Calculated properties

Q: What does PET-OMat-S (machine-learned potential) give for CsNa$_2$S$_3$SbSe (Cm)?
A: The transverse sound velocity v$_t$ of the polycrystalline aggregate is 1.674 km s⁻¹ and the Debye characteristic temperature from elastic data is 174.9 K.

Q: What does r²SCAN give for Co$_4$PtSc (F$\bar{4}$3m) (remark: without LO-TO splitting)?
A: The highest phonon wavenumber at q = 0 (without LO–TO splitting) is 310 cm^-1.

Q: What does GGA-PBEsol give for AlCoIrTi (Pmmm) (at the lattice parameters of TiCoNiAl)?
A: The magnetization M is 0.17 μB per atom.

Q: What does BLYP give for ScZnAsO (R-3m)?
A: The directionally averaged hole effective mass (harmonic mean) is 0.316 m0.

Task: estimate the HSE06 result for AlAuTi (P$\bar{6}$2m).
Answer: average volume per atom 16.4 Å³ per atom

Q: What does r²SCAN give for MoNiPt$_2$ (P4/mmm)?
A: The magnetization M is 0.50 μB per atom.

Task: estimate the GGA-PBEsol result for SrMnGe (P4/nmm).
Answer: average volume per atom 23.8 Å³ per atom
Measurements on it find a volume of 24.26 Å³/atom (diffraction).

Task: estimate the HSE06 result for La$_2$Pt (I4/mcm).
Answer: average volume per atom 29.7 Å³ per atom

Q: What does r²SCAN give for GeO$_8$SiZr$_2$ (I$\bar{4}$m2)?
A: The formation enthalpy is -3.14 eV/atom.

Task: estimate the LAK result for Pb$_3$S$_4$Se$_2$Sn$_3$ (P3m1) (+1% uniaxial strain parallel to [0001]) (remark: doubtful: it relaxed to a cell whose proportions differ from the given one's by over 8%).
Answer: elastic strain energy 0.102 meV atom⁻¹ and tension-positive uniaxial stress 0.156 GPa

Task: estimate the mBEEF result for Ru$_3$V (P6$_3$/mmc).
Answer: DOS near E$_F$ (about ±0.2 eV) 1.344 states/eV per atom

Task: estimate the AM05 result for double perovskite AlO$_6$Sr$_2$Ta (Fm$\bar{3}$m) (at 10 GPa).
Answer: average volume per atom 11.2 Å³ per atom